DFT results

orthorhombic TaRuIrCo in Pmmm, No. 47 by LAK -> density of states within about 0.2 eV of the Fermi level 0.794 states/eV per atom, mean Fermi velocity 3.821 10⁵ m/s
monoclinic ordered Mg₀.₂₅Cd₀.₂₅Zn₀.₅Te in Cm, No. 8, ε_biax = +0.75% in the (001) plane by GGA-PBEsol -> calculated smallest direct gap 1.220 eV
monoclinic ordered CuIn₀.₅Ga₀.₅O₂ in P2/m, No. 10 by GGA-PBE -> formation energy -1.16 eV per atom
cubic ordered CaZr₀.₅Ti₀.₅O₃ in Fm3̄m, No. 225 by LAK -> volume 12.9 Å³ per atom
GeSe, two-dimensional (2D) nanosheet by HSE03 -> calculated band gap 1.18 eV
orthorhombic Au₃Ag₃Sn₂ in Pmm2, No. 25 by GGA-PBEsol -> density of states within about 0.2 eV of the Fermi level 0.309 states/eV per atom
MnSb₂F₁₂, two-dimensional (2D) nanosheet, uniaxially strained in-plane by +1.5%, normal to a shortest lattice vector, remaining dimensions unchanged by GGA-PBEsol -> largest spin moment on one atom 4.142 μB, energy relative to the unstrained cell 0.338 meV/atom, uniaxial stress, positive in tension 0.425 N/m
In7N2P3As2 in Cm, -0.5% biaxial strain in the (010) plane by GGA-PBEsol -> calculated band gap 0.00 eV
orthorhombic CrWB₂ in Amm2, No. 38, ε_biax = +1.2% in the (100) plane by GGA-PBE -> density of states within about 0.2 eV of the Fermi level 0.587 states/eV per atom, mean Fermi velocity 4.110 10⁵ m/s
monoclinic Sc₂AlN₃ in C2/c, No. 15, ε_biax = +1% in the (100) plane by GGA-PBEsol -> calculated smallest direct gap 1.493 eV
orthorhombic WMo₂ReS₈ in Pmm2, No. 25, -0.75% [001] uniaxial strain by PBE+D3(BJ) -> lattice constant a 3.142 Å, lattice constant b 12.08 Å, lattice constant c 5.416 Å, density 6.611 g/cm³, mean distance to the nearest neighbour 2.392 Å, shortest distance from W to its first shell of neighbours 2.395 Å
orthorhombic Cr₂MnB in Pnma, No. 62 by GGA-PBE -> lattice constant a 5.377 Å, lattice constant b 6.817 Å, lattice constant c 4.366 Å
orthorhombic GeSi₂O₆ in C222, No. 21, at 8 GPa by GGA-PBE -> calculated band gap 4.79 eV
tetragonal LaAu₂Si₂ in I4/mmm, No. 139 by GGA-PBE -> volume 19.8 Å³ per atom; vs measured: volume 19.15 Å³/atom (diffraction)
orthorhombic CrVO₃F₂ in Cmcm, No. 63 by r²SCAN -> largest spin moment on one atom 2.840 μB
monoclinic ordered Mg₀.₆Zn₀.₄O in C2/m, No. 12, ε_biax = -1.6% in the (001) plane by GGA-PBE -> volume 9.6 Å³ per atom
tetragonal ordered In₀.₅Al₀.₅P in P4̄m2, No. 115, -1% [001] uniaxial strain by GGA-PBEsol -> mean transverse strain 0.350 %
trigonal ordered Cd₀.₈Hg₀.₂S in P3m1, No. 156, +1.6% [0001] uniaxial strain by Stillinger-Weber (force field) -> volume 25.1 Å³ per atom
hexagonal InVP₂Br₂ in P6̄m2, No. 187 by PBE+D3(BJ) -> volume 22.8 Å³ per atom
Sr2N in R-3m by GGA-PBEsol -> lattice constant a 3.790 Å, lattice constant c 20.67 Å, density 3.665 g/cm³, mean distance to the nearest neighbour 2.576 Å, shortest distance from Sr to its first shell of neighbours 2.576 Å, longest distance from Sr to its first shell of neighbours 2.576 Å; vs measured: a = 3.857, c = 20.696 Å (anti-CdCl2 type, neutron powder diffraction), density 3.547 g/cm³ (X-ray)
tetragonal RbLaSi₂O₆ in P4/mmm, No. 123 by MACE-MPA-0 (machine-learned potential) -> formation energy -2.64 eV per atom
orthorhombic Al₃P₂As in Imm2, No. 44, ε_biax = +0.8% in the (001) plane by DFT-LDA -> calculated band gap 1.29 eV
rhombohedral LaBiSc₂O₆ in R32, No. 155 by GGA-PBEsol -> formation energy -2.97 eV per atom
orthorhombic SrGdFe₂O₅ in Pmc2₁, No. 26 by PBE+U -> magnetic moment 0.67 μB per atom
tetragonal Y₂VPO₈ in I4̄m2, No. 119, ε_biax = -3% in the (001) plane by PET-OMat-S (machine-learned potential) -> energy relative to the unstrained cell 17.50 meV/atom, mean in-plane stress, positive in tension -7.663 GPa
α-quartz-type AlPO₄, (0001) biaxial strain, ε∥ = +1.6%, ε⊥ = 0 by GGA-PBE -> calculated band gap 5.63 eV; vs measured: unstrained AlPO4 (phase not stated): optical gap 8.1 eV
trigonal Y₃Sc₂GaN₆ in P3m1, No. 156 by PET-OMat-S (machine-learned potential) (remark: without LO-TO splitting) -> highest zone-center phonon 595 cm⁻¹
Sr2HfSnO6 in P4/m, +0.8% uniaxial strain along [100] by GGA-PBE -> calculated smallest direct gap 3.722 eV
rhombohedral ordered In₀.₅Ga₀.₂₅Al₀.₂₅Sb in R3m, No. 160 by r²SCAN -> density 5.249 g/cm³, mean distance to the nearest neighbour 2.710 Å, lattice constant a 4.497 Å, lattice constant c 44.08 Å, mean distance from the Sb site to its 4 nearest neighbours 2.755 Å
Sn3MoSe6Te2 in Pm by rev-vdW-DF2 -> density of states within about 0.4 eV of the Fermi level 0.470 states/eV per atom
orthorhombic TiTaGeSi₃ in C222, No. 21, ε_biax = -1.5% in the (010) plane by r²SCAN -> lattice constant a 4.776 Å, lattice constant b 8.447 Å, lattice constant c 8.500 Å, density 7.471 g/cm³, mean distance to the nearest neighbour 2.500 Å, shortest distance from Ti to its first shell of neighbours 2.531 Å
trigonal VMoSTe₃ in P3m1, No. 156 by DFT-LDA (remark: doubtful: it includes the strain energy of another functional's geometry) -> formation energy -0.39 eV per atom